DFT results

Task: estimate the MACE-MPA-0+D3(BJ) (machine-learned potential) result for SrO (space group Pm-3m).
Answer: volume per atom 15.2 A^3/atom
Experimentally, SrO (Fm-3m) has a volume of 14.99 Å³/atom (diffraction).

Q: What does MACE-MPA-0 (machine-learned potential) give for half-Heusler UPtSn?
A: The volume per atom is 24.8 A^3/atom.
In experiments on it, the volume is 24.14 Å³/atom (diffraction).

Task: estimate the PET-OMat-S (machine-learned potential) result for the V-Fe-Co-Pt compound VFeCoPt (space group Pmmm, No. 47).
Answer: volume per atom 12.6 A^3/atom

Task: estimate the DFT-r2SCAN result for magnesium cadmium mercury telluride (MgCd2Hg2Te5) (space group I-4m2, No. 119) (under uniaxial strain of -2% in the [001] direction).
Answer: volume per atom 34.9 A^3/atom

Task: estimate the r2SCAN+D3(BJ) result for TiZr3S4Se4 (space group P3m1, No. 156) (under uniaxial strain of -1% in the [1-100] direction).
Answer: volume per atom 23.1 A^3/atom

Q: What does optB88-vdW give for the U-Pd-Sn compound UPd4Sn (space group F-43m, No. 216)?
A: The volume per atom is 18.4 A^3/atom.

Q: What does DFT-r2SCAN give for barium strontium copper arsenide (Ba2SrCu3As3) (space group R32, No. 155) (under uniaxial strain of -0.5% in the [11-20] direction)?
A: The volume per atom is 24.1 A^3/atom.

Task: estimate the DFT-HSE06 result for Ba5Mg (space group Cmmm).
Answer: volume per atom 57.5 A^3/atom

Task: estimate the DFT (LDA) result for cubic manganese(III) oxide.
Answer: volume per atom 9.7 A^3/atom
In experiments on it, the volume is 10.43 Å³/atom (diffraction).

Q: What does DFT-HSE06 give for Y4N2STeSe (space group P-1) (P-1 order with 60% unlike pairs)?
A: The volume per atom is 23.1 A^3/atom.

Task: estimate the DFT-r2SCAN result for zinc bismuth iodide (Zn2BiI) (space group P4/mmm, No. 123).
Answer: volume per atom 25.8 A^3/atom

Task: estimate the DFT-PBEsol result for the Sc-Nb-Mn-Fe compound ScNbMnFe (space group P-43m, No. 215).
Answer: volume per atom 14.2 A^3/atom

Q: What does DFT-PBEsol give for Pb4Cu4TeSSe4 (space group P-1, No. 2)?
A: The volume per atom is 22.6 A^3/atom.

Task: estimate the DFT-r2SCAN result for Ba2InAsP (space group P2_1/m, No. 11) (under an applied pressure of 0.5 GPa).
Answer: volume per atom 32.8 A^3/atom

Q: What does DFT-r2SCAN give for HgIn2PbI3Cl (space group P-1, No. 2) (P1 chemical order, 47% hetero-pairs)?
A: The volume per atom is 37.2 A^3/atom.

Task: estimate the DFT-HSE06 result for Y2TeS (space group R-3m).
Answer: volume per atom 24.8 A^3/atom